[LAK] ScCoCuSn [F-43m]: V/N = 16.0 A^3/atom
[r2SCAN+D3(BJ)] ScSiTe3 [P-31m]: V/N = 30.5 A^3/atom
[r2SCAN+D3(BJ)] Tl2O [R-3m], +1.5% uniaxial strain along [11-20]: V/N = 23.0 A^3/atom; vs experimental value: unstrained Tl2O (R-3m): volume = 22.51 Å³/atom (diffraction)
[rev-vdW-DF2] Hg3Bi2S2Cl8 [C2/m], -0.8% equibiaxial strain in (100): V/N = 26.6 A^3/atom; vs experimental value: unstrained Hg3Bi2S2Cl8 (C2/m): volume = 26.40 Å³/atom (293 K, diffraction)
[r2SCAN meta-GGA] Cu3Au-type Ni3Sn, -1.2% [001] uniaxial strain: V/N = 12.5 A^3/atom; vs experimental value: unstrained Ni3Sn (Pm-3m): volume = 13.03 Å³/atom (diffraction)
[SCAN] Cu2MnGeS4 [I-42m], +2% equibiaxial strain in (001): V/N = 19.1 A^3/atom
[r2SCAN meta-GGA] HfZrB [C2/m]: V/N = 16.6 A^3/atom
[CHGNet 0.3.0 (machine-learned potential)] TiSi3NbC5 [P3m1], -1% [0001] uniaxial strain: V/N = 11.6 A^3/atom